Computed values

actinium(III) oxide in P-3m1, no. 164, (0001) in-plane biaxial strain of -1% | GGA-PBEsol | computed E_gap 3.50 eV
3R-silver aluminum oxide | HSE | computed E_gap 2.88 eV; vs measured: band gap = 3.2 eV (3-layer polytype, powder, diffuse reflectance)
Zn4Te2SSe in Cm, no. 8 | GW (G₀W₀@HSE06) | computed E_gap 2.32 eV
Sb3AsSe3 in R-3m, no. 166 | HSE06+D3(BJ) | computed E_gap 0.00 eV
CaTiSeO6 in P-31c, no. 163 | HSE | computed E_gap 3.88 eV
Ga7P2Bi2Sb3 in R3m | AM05 | computed E_gap 0.00 eV
Lu6Se5 in C2/m, no. 12, (001) in-plane biaxial strain of -0.8% | HSE | computed E_gap 0.00 eV
Ta2TiNb12 in I4/m, -2.25% uniaxial strain along [001] | HSEsol | computed E_gap 0.00 eV
AlTeF in P-1, no. 2 | DD-RSH-CAM | computed E_gap 3.09 eV
Ba5ZnCd5 in Amm2, no. 38, +2% biaxial (001) strain at constant perpendicular cell length | HSE | computed E_gap 0.00 eV
TiSnNbS6 in P-31c, no. 163 | HSE | computed E_gap 0.00 eV
VMnAl2 in P4/mmm, no. 123, (001) in-plane biaxial strain of -1.5% | HSE | computed E_gap 0.00 eV
Y3TaO7 in Cmcm, +4.5% shear strain between [001] and [100] | evGW0@r2SCAN | computed E_gap 5.72 eV
Mg2Sc2O5 in P63/mmc, no. 194 | HSE | computed E_gap 4.51 eV
Fe2Rh5Pt in I4/mmm, no. 139, (001) in-plane biaxial strain of +3% | TPSS | computed E_gap 0.00 eV
krypton in P63/mmc, no. 194, pressure: 2 GPa | DFT-LDA | computed E_gap 7.04 eV; vs measured: Kr (solid, Fm-3m) at ambient pressure: band gap = 11.6 eV (single crystal)
Mn5CoSn6 in Immm, no. 71 | HSE12s | computed E_gap 0.00 eV
NbIr2 in P6/mmm | GGA-PBEsol | computed E_gap 0.00 eV
Ti4AuZn3 in P4/mmm, no. 123 | r²SCAN | computed E_gap 0.00 eV
BaZrN2 in P4/nmm, no. 129, uniaxially strained by +3% along [001] | r2SCAN+rVV10 | computed E_gap 1.49 eV; vs measured: unstrained BaZrN2 (P4/nmm): band gap = 1.97 eV (polycrystal, optical absorption edge)
C2H6Zn in P21/c, no. 14, pressure: 0.5 GPa | DD-RSH-CAM | computed E_gap 7.07 eV
HfSi6C7 in Imm2, no. 44 | HSE | computed E_gap 1.64 eV
LaPt2SbAs in P4/nmm, no. 129 | HSE12s | computed E_gap 0.00 eV
SrGa2P2 in P63/mmc | GW (G₀W₀@HSE06) | computed E_gap 0.91 eV